Computed values

InHfF7 (Amm2, No. 38) by r²SCAN => static k value 5.6
LiAlI4 (Pc, No. 7) by r2SCAN+rVV10 => static k value 4.7
RhBr3 (C2/m, No. 12) by r2SCAN+rVV10 => static k value 6.7
Y2O2(SO4) (C2/c) by r²SCAN => static k value 13.2
KAlF4 (Amm2, No. 38) by r²SCAN => static k value 5.2
Li2LaO2(OH) (P2_1/m, No. 11) by HSE06 => static k value 15.0
Ruddlesden-Popper Sr2TiO4 (I4/mmm, No. 139) by r²SCAN => static k value 59.7; vs experiment: static permittivity = 42 (polycrystal, microwave dielectric measurement)
Li2ZnF4 (C2/m, No. 12) by r²SCAN => static k value 6.6
BiSBr (Pnma, No. 62) by r2SCAN+rVV10 => static k value 31.5
Rb2AgVSe4 (Fddd, No. 70) by r2SCAN+rVV10 => static k value 7.5
12R-K2LiAlF6 by r2SCAN+rVV10 => static k value 6.2
ordered Hf0.5Zr0.5O2 (P-4m2, No. 115) by r²SCAN => static k value 75.0; vs experiment: Hf0.5Zr0.5O2 (alloy, mixed orthorhombic/tetragonal): static permittivity = 36 (298 K, 10 nm ALD film, oxygen-rich (10 s ozone dose), 1 kHz, zero bias, small-signal capacitance)
MgNb2W2O12 (R3) by r²SCAN => static k value 115.8
KCl2F (R3m) by HSE06 => static k value 6.5
Li2MgGeS4 (Pmn2_1, No. 31) by r²SCAN => static k value 6.6
SiAsCl (Pmn2_1, No. 31) by r2SCAN+rVV10 => static k value 7.2
Cs2SrCl4 (Pbam) by r2SCAN+rVV10 => static k value 5.3
Li2AgSb (F-43m) by r²SCAN => static k value 28.2
monoclinic double perovskite Sr2ScNbO6 by r²SCAN => static k value 39.4
NaBaP (P4/nmm, No. 129) by r²SCAN => static k value 21.6
Ho2MgTiO6 (P2_1, No. 4) by r²SCAN => static k value 45.6
Cs2Na3(CN2)2(N3) (Fmm2) by PBEsol => static k value 9.6
Ba2ZnTeO6 (Fm-3m, No. 225) by r²SCAN => static k value 18.3
sellaite (MgF2) by r2SCAN+rVV10 => static k value 5.1; vs experiment: static permittivity = 5.5
ZrAuTl (F-43m, No. 216) by r²SCAN => static k value 25.7
MgBe4S5 (I-4, No. 82) by r²SCAN => static k value 7.3
SrBi2O4 (R-3m, No. 166) by r2SCAN+rVV10 => static k value 10.4
Na4Ti3OsO12 (Pc) by PBEsol => static k value 92.4
BaHgO2 (P63/mmc) by HSE06 => static k value 7.8
ZnAl2SiP4 (P222_1, No. 17) by r2SCAN+rVV10 => static k value 10.2
NaTaMoO6 (Cm, No. 8) by r2SCAN+rVV10 => static k value 22.1
Na3AsS3 (P213) by r²SCAN => static k value 9.9